DFT results

According to DFT (PBEsol), Sr2ZrSnO6 (space group I4/m) has a mean electron effective mass of 0.51 m_e.

According to DFT (PBEsol), the (10-10) surface of Sc2AlN3 (space group P-3m1) (5.4 Å film) has an electron affinity of 3.21 eV.

According to PET-OMat-S (machine-learned potential), Cs2SnPbI6 (space group Pmn21) has a volume of 47.9 Å³/atom.

At the DFT (PBEsol) level, YHf3 (space group Imm2) shows a calculated band gap of 0.00 eV.

According to MACE-MPA-0 (machine-learned potential), a neutral missing O atom in wurtzite ZnO (space group P63mc) (O-rich environment, 36 atoms per supercell) has a formation energy of 4.29 eV.

At the DFT (PBE) level, Ta2HfNbCo6Ga2 (space group P3m1) shows a density of states within about 0.4 eV of the Fermi level of 1.244 states/eV per atom and an energy of mixing from TaNbCo3Ga and TaHfCo3Ga in the P-6m2 structure of 1.729 meV/atom.

At the DFT (PBEsol) level, SnGeSi6O16 (space group C2/m) (remark: doubtful: it includes the strain energy of another functional's geometry) shows a formation energy of -2.42 eV/atom.

At the DFT (PBE) level, ordered Na2Se0.5S0.5 (space group P4/mmm) (remark: doubtful: the cell isn't fully relaxed) shows an energy of mixing from Na2S and Na2Se in the Fm-3m structure of 8.197 meV/atom.

According to rSCAN, K3SO2 (space group P3) (remark: doubtful: it includes the strain energy of another functional's geometry) has an energy of mixing from KS and KO in the P-62m structure of -26.29 meV/atom.

According to DFT (PBEsol), the (100) surface plane of TiNbGe2Si2 (space group C2) (6.4-Å-thick slab) has a work function of 4.33 eV.

According to DFT (PBE), the (010) surface plane of InGa2Al2As5 (space group Cm) (6.2-Å-thick slab) has an ionization energy of 5.15 eV.

At the PET-OMAD-S+D3(BJ) (machine-learned potential) level, CsK3Se5S (space group P1) shows a shear modulus (Hill average) of 12.43 GPa, a Young's modulus (Hill average) of 31.56 GPa, a highest zone-centre vibration of the computed cell of 340.1 cm⁻¹, an energy of mixing from CsK3Se6 and CsK3S6 in the Cm structure of -1.189 meV/atom, a Poisson's ratio (Hill average) of 0.270 and a longitudinal speed of sound in a polycrystal of 3.132 km/s.

According to DFT (PBEsol), Bi substituting for Pb in PbSnSSe (space group R3m) (1 in 7) has a substitution energy of 0.80 eV.

According to rev-vdW-DF2, a neutral missing B atom in SbBN2 (space group P-3m1) (32 atoms/cell) has a mean outward shift of the defect site's first shell of neighbours of 0.350 Å and a largest shift of a host atom of 0.395 Å.

At the revPBE+D3(BJ) level, the (100) surface plane of ordered InP0.8As0.2 (space group I-4m2) (8.5-Å-thick slab) shows an ionization energy of 5.07 eV.

At the DFT (PBEsol) level, Cd5ZnP2As2 (space group Cmmm) shows a formation energy of 0.04 eV/atom.

At the r2SCAN meta-GGA level, the (001) surface of WMoSi4 (space group I41/amd) (15.6 Å film) (remark: doubtful: it includes the strain energy of another functional's geometry) shows a surface energy of 2.59 J/m2.

According to PET-MAD-S 1.6 (machine-learned potential), the (110) surface plane of ordered Ta0.25Nb0.75 (space group Fm-3m) (4.7-Å-thick slab) has a surface energy of 2.35 J/m2.

At the DFT (PBE) level, the (110) surface plane of fcc Ni (8.7-Å-thick slab) shows a work function of 4.55 eV. Measurements on it find a work function of 5.04 eV (fcc, single crystal, (110) face, photoemission).

According to revPBE, a Ni dopant on a Li site in LiSrTiH6 (space group F-43m) (1 of 4 replaced) (remark: doubtful) has a net spin moment of the cell of 7 μB and a largest spin moment on one atom of 1.130 μB.

At the DFT (PBEsol) level, CdYO2Br (space group P21/m) shows a formation energy of -2.20 eV/atom.

According to MACE-MPA-0+D3(BJ) (machine-learned potential), an atomically thin sheet of ordered InSe0.5S0.5 (space group R3m) (layer count 1) has a cleavage energy of 0.25 J/m2.

According to HSE06 hybrid DFT, an atomically thin sheet of Hf2ZrTiS8 (space group P2/m) (2-layer) has an electron affinity of 5.25 eV.

At the DFT (PBEsol) level, Ta3NbO10 (space group Cm) shows an energy of mixing from Ta2O5 and Nb2O5 in the Cmmm structure of -0.199 meV/atom.

According to PBE+D3(BJ), an atomically thin sheet of CdCl2-type NiCl2 (3-layer) has a cleavage energy of 0.24 J/m2.

At the DFT (PBEsol) level, the (010) surface plane of W2Co2BP (space group Pmn21) (11.7-Å-thick slab) shows a mean distance to the nearest neighbour of 2.212 Å, a distance between the film's outermost nuclei of 11.45 Å and a shortest distance between two atoms of 2.036 Å.

At the DFT (PBEsol) level, the (111) surface of Cu2O (space group Pn-3m) (9.8 Å film) shows an ionization energy of 4.86 eV. Experimentally, it has an ionisation energy of 5.78 eV ((111) face, 90 K, 6 eV laser photoemission).

At the MACE-MPA-0 (machine-learned potential) level, FeNiS4 (space group P2/m) shows a bulk modulus of 125 GPa.

According to r²SCAN+D3(BJ), D023 ZrAl3 (space group I4/mmm) has a density of states within about 0.2 eV of the Fermi level of 0.249 states/eV per atom.

According to SevenNet-l3i5 (machine-learned potential), a neutral missing Na atom in O3-NaRhO2 (referenced to the elemental phases, 28 atoms per supercell, biaxial ε∥ = -3% in (0001)) has a formation energy of 1.46 eV.

At the DFT (PBE) level, a (11-20) surface slab of ordered In0.5Al0.5P (~8 Å slab cut parallel to the {110} planes of the cubic parent structure) shows a lattice constant a of 7.010 Å, a lattice constant b of 7.019 Å, a mean distance to the nearest neighbour of 2.404 Å and a height between the outermost atoms of 6.822 Å.

At the PET-OMat-S (machine-learned potential) level, the (110) surface plane of FePt2Ni (space group Pmmm) (4.3-Å-thick slab) shows a surface energy of 1.66 J/m2.